First-principles data

compound & space group & case & functional & remark & result & expt. \\
\hline
rhombohedral Li₂TaNbO₆ & R3, no. 146 & (11-20) biaxial strain, ε = +0.75% & HSE06@PBE & - & calculated band gap 5.40 eV & - \\
tetragonal SnO₂ & I4/m, no. 87 & under uniaxial strain of +0.8% in the [001] direction & DFT-PBE & - & calculated smallest direct gap 1.802 eV & SnO2 (P42/mnm): band gap 3.5 eV (n-type electrode) \\
Mo3ReS4Te4 & Pm & at 1 GPa & rev-vdW-DF2 & - & density of states within about 0.4 eV of the Fermi level 0.359 states/eV per atom & - \\
tetragonal AlInN₂ & P-4m2, no. 115 & in the ScInN₂ lattice & DFT-PBE & without LO-TO splitting & top optical phonon 493 cm⁻¹ & - \\
tetragonal Sc₂TaNbO₈ & I-4, no. 82 & -3% biaxial strain parallel to (001), zero out-of-plane strain & MACE-MPA-0+D3(BJ) (machine-learned potential) & - & energy relative to the unstrained cell 32.19 meV/atom; mean in-plane stress, positive in tension -16.80 GPa & - \\
AlN & F-43m & - & DFT-PBE & doubtful & hole mass (harmonic mean over directions) 0.646 m_e & - \\
Pb2TiNbO6 & P4/mmm & - & DFT-PBEsol & - & density 8.554 g/cm³; mean distance to the nearest neighbour 2.131 Å; lattice constant a 3.984 Å; lattice constant c 7.962 Å; mean distance from the Nb site to its 6 nearest neighbours 1.998 Å & - \\
cubic RbAlO₂ & Fd-3m, no. 227 & (111) biaxial strain, ε = -1.6% & HSE06@PBE & - & calculated band gap 5.10 eV & - \\
trigonal Ga₃N₂As & P3m1, no. 156 & - & r2SCAN+D3(BJ) & - & density of states within about 0.2 eV of the Fermi level 0.081 states/eV per atom & - \\
NiCoIn & P63/mmc & at 4 GPa & DFT-PBE & - & lattice constant a 4.306 Å; lattice constant c 5.127 Å; density 9.378 g/cm³; mean distance to the nearest neighbour 2.512 Å; shortest distance from In to its first shell of neighbours 2.486 Å; longest distance from In to its first shell of neighbours 2.797 Å & - \\
rhombohedral Ti₃VO₆ & R3, no. 146 & under uniaxial strain of +2.25% in the [11-20] direction & DFT-PBEsol & - & calculated band gap 0.00 eV & - \\
rhombohedral SnSi₇C₈ & R3m, no. 160 & under uniaxial strain of +2% in the [11-20] direction & PET-OMAD-S (machine-learned potential) & - & volume 11.1 Å³ per atom & - \\
rhombohedral ScGa₃B₃ & R3m, no. 160 & - & TPSS & - & density of states within about 0.2 eV of the Fermi level 0.339 states/eV per atom & - \\
hexagonal WTiC₂ & P-6m2, no. 187 & - & DFT-PBEsol & without LO-TO splitting & top optical phonon 731 cm⁻¹ & - \\
Ru2FeSn & Fm-3m & - & MACE-MPA-0 (machine-learned potential) & - & shear modulus (Hill average) 79.85 GPa; Young's modulus (Hill average) 210.8 GPa; elastic constant C11 273.5 GPa; elastic constant C12 155.9 GPa; elastic constant C44 98.01 GPa; Poisson's ratio (Hill average) 0.320 & - \\
TaC & P63/mmc & started as wurtzite & DFT-PBEsol & - & bulk modulus 269 GPa & TaC (Fm-3m): bulk modulus 344 GPa (room-temperature experiment of Brown et al. 1966) \\